First-principles data

1. Y2ZnPd3 (space group R-3m): hybrid DFT (HSE06) C33 203.6 GPa, C44 21.31 GPa, ν_VRH 0.340, polycrystalline P-wave velocity 4.367 km/s, S-wave velocity of the polycrystalline material 2.149 km/s, Debye temperature derived from elastic moduli 270.4 K
2. MgLaPt2Al2 (space group P-3m1): MACE-MPA-0 (machine-learned potential) bulk modulus 85 GPa
3. Ti2Pt2SiGe (space group P-4m2): PET-OMAD-S (machine-learned potential) bulk modulus 164 GPa
4. SnTi2S6 (space group C2/m): revTPSS computed E_g^dir 0.653 eV
5. MnFe2In (space group Fm-3m): DFT-PBEsol net magnetization 0.52 Bohr magnetons per atom
6. NaAgCdSiTe4 (space group I-4): TASK electron effective mass m* 0.21 m₀
7. Sc3In3Ga2N8 (space group P2/m): DD-r2SCANH computed energy band gap 2.52 eV
8. Cu3Ni (space group Fm-3m), on the lattice of Cu3Al: N12-SX computed energy band gap 0.00 eV; vs experiment: unstrained Cu0.75Ni0.25 (alloy, Fm-3m): band gap = 0 eV (metallic, no gap)
9. InGa2B2As5 (space group R3m), at 3 GPa: DFT-PBEsol (remark: without LO-TO splitting) ω_max(Γ) 646 1/cm
10. dimanganese boride (space group I4/mcm): DFT (LDA) cell volume per atom 8.3 Å³ per atom; vs experiment: volume = 9.29 Å³/atom (diffraction)
11. B4P2BiSb (space group P-4m2): AM05 (remark: doubtful: the gap is so narrow that the bands may be crossed or inverted) computed E_g^dir 0.253 eV
12. D022 tantalum trialuminide (space group I4/mmm): DFT (r2SCAN) D_calc 6.952 g cm⁻³, average distance from each atom to its closest neighbor 2.712 angstrom, unit-cell parameter a 3.836 angstrom, cell parameter along the c axis 8.503 angstrom, mean distance d_avg of the 12 nearest atoms from the Ta site 2.813 angstrom; vs experiment: density = 7.02 g/cm³ (298 K), a = 5.433 Å (D0_22, enlarged cell, a is sqrt2 times conventional)
13. Sn4GeSi3 (space group Cm): DFT (r2SCAN) cell volume per atom 27.6 Å³ per atom
14. CsYTe2 (space group P-3m1): DFT-PBEsol computed energy band gap 1.16 eV
15. LaBi2O4Br (space group P4/mmm): PBE0-1/3+SOC computed energy band gap 3.05 eV
16. TaNbAsP3 (space group Cm): MACE-MPA-0 (machine-learned potential) isotropic shear modulus μ (Hill approximation) 78.78 GPa, E_VRH 203.2 GPa, ν_VRH 0.290, polycrystalline P-wave velocity 5.989 km/s, S-wave velocity of the polycrystalline material 3.259 km/s, Debye temperature derived from elastic moduli 425.3 K